SnP (R3m) | PET-OMat-S (machine-learned potential) (remark: doubtful: it includes the strain energy of another functional's geometry) | heat of formation 0.0 eV atom⁻¹
HfSnPtSe6 (R3) | PET-OMat-S+D3(BJ) (machine-learned potential) | heat of formation -0.6 eV atom⁻¹
NaAgF4 (I4/mcm) | PET-MAD-S 1.6 (machine-learned potential) | heat of formation -1.9 eV atom⁻¹
BaGa2Se2Te2 (Cccm) | DFT-r2SCAN | heat of formation -1.1 eV atom⁻¹
HgZnS2 (P3m1) | PET-OMAD-S (machine-learned potential) | heat of formation -0.5 eV atom⁻¹
CaAg2In (Fm-3m) | r2SCAN+SOC | heat of formation -0.3 eV atom⁻¹
Y3ScC2 (R-3m) | PET-MAD-S 1.6 (machine-learned potential) | heat of formation -0.5 eV atom⁻¹
MoRh (Cmmm) | DFT-PBEsol (remark: doubtful: it relaxed to a cell whose proportions differ from the given one's by over 8%) | heat of formation -0.2 eV atom⁻¹
Cu2CdPbSTe3 (Cm) | rSCAN (remark: doubtful: it includes the strain energy of another functional's geometry) | heat of formation -0.3 eV atom⁻¹
Tl2PtCl6 (Fm-3m) | DFT-r2SCAN | heat of formation -1.0 eV atom⁻¹
Bi4Se4IBr2Cl (Cm) | r2SCAN+D4 (remark: doubtful: it includes the strain energy of another functional's geometry) | heat of formation -0.7 eV atom⁻¹
Sn2PbSi (R3m) | DFT-HSE06 | heat of formation 0.2 eV atom⁻¹
AlSiP (R3m) | DFT-PBEsol | heat of formation -0.3 eV atom⁻¹
Au2AgPdIn2 (P-4m2) | optB88-vdW (remark: doubtful: it includes the strain energy of another functional's geometry) | heat of formation -0.1 eV atom⁻¹
Sn2Ge5C (Cmm2) | DFT-HSE06 (remark: doubtful: it includes the strain energy of another functional's geometry) | heat of formation 0.4 eV atom⁻¹
La2O3 (R-3c) | r2SCAN+rVV10 | heat of formation -3.7 eV atom⁻¹ [experimental value: La2O3 (P-3m1): formation enthalpy = -1792 kJ/mol (powder, 298.15 K, assessed combustion and solution calorimetry)]